w-boron nitride (space group P63mc, No. 186) by PBE+D3(BJ) -> ε(0) 6.8; vs measured: BN (hexagonal, P63/mmc): static permittivity 4.08 (ceramic, 298 K, at 1 MHz)
PbCdBr4, nanosheet, -0.5% in-plane biaxial strain by GGA-PBE -> reciprocal of the direction-averaged inverse hole effective mass 1.103 m_0, strain-induced change in total energy 0.198 meV/atom, avg. in-plane σ_2D (tension > 0) -0.134 N/m
Li4Br3Cl (space group Pm-3m, No. 221), shear strain of +2.25% between the [001] and [110] directions by r²SCAN -> reciprocal of the direction-averaged inverse hole effective mass 0.981 m_0, strain-induced change in total energy 0.721 meV/atom, τ 0.493 GPa
alpha-caesium antimony chloride (space group P321, No. 150) by BLYP -> m_e* 1.07 m_0
RuPtMn2 (space group F-43m, No. 216) by MACE-MPA-0 (machine-learned potential) (remark: not the ground state) -> E_form 0.13 eV/atom
Sn2Ge5Si (space group P3m1, No. 156), shear strain of +3.38% between the [11-20] and [1-100] directions by HSE (remark: doubtful: the step to a band edge, which was taken from another method's bands, may not hold here) -> calculated band gap E_g 0.25 eV
MoCSi (space group I4mm, No. 107) by r²SCAN -> volume per atom 12.5 Å³ per atom
Ga3YN4 (space group P-43m), on the lattice of Ga3InN4 by GGA-PBEsol -> arithmetic mean of the Voigt and Reuss shear moduli 51.28 GPa, VRH Young's modulus 141.1 GPa, single-crystal elastic constant C11 235.4 GPa, single-crystal elastic constant C12 165.6 GPa, single-crystal elastic constant C44 66.31 GPa
thortveitite-type magnesium diarsenate, biaxially strained by +3% in the (010) plane by GGA-PBE (remark: without LO-TO splitting) -> ω_max(Γ) 889 1/cm; vs measured: unstrained Mg2As2O7 (C2/m): highest zone-centre phonon 1006 cm⁻¹ (powder, highest infrared absorption maximum)
TiHfCSi (space group R3m, No. 160), under 6 GPa by GGA-PBE -> volume per atom 13.9 Å³ per atom
Janus SnSSe by GW (G0W0@PBE) -> calculated band gap E_g 1.36 eV; vs measured: SnSSe (alloy, P-3m1): band gap 1.59 eV (nanostructure, diffuse reflectance)
AlTaO4 (space group C2/m), P-1 order with 65% unlike pairs by MACE-MPA-0 (machine-learned potential) -> volume per atom 12.9 Å³ per atom; vs measured: AlTaO4 (Pbcn): volume 10.06 Å³/atom (diffraction)
Sc2GaN3 (space group P-3m1, No. 164) by vdW-DF-C09 -> lowest optical phonon frequency at Γ (imaginary shown as negative) 126.9 1/cm
ZrTaSi (space group Ima2) by optB88-vdW -> density of states within about 0.2 eV of the Fermi energy 0.556 states/eV per atom
RuPd2NiGe2 (space group P-4m2, No. 115), biaxially strained by -0.5% in the (001) plane by AM05 -> density of states within about 0.2 eV of the Fermi energy 0.756 states/eV per atom
Hf3Zr5N8 (space group P-6m2, No. 187), -0.75% uniaxial deformation along [0001] by LDA -> volume per atom 11.4 Å³ per atom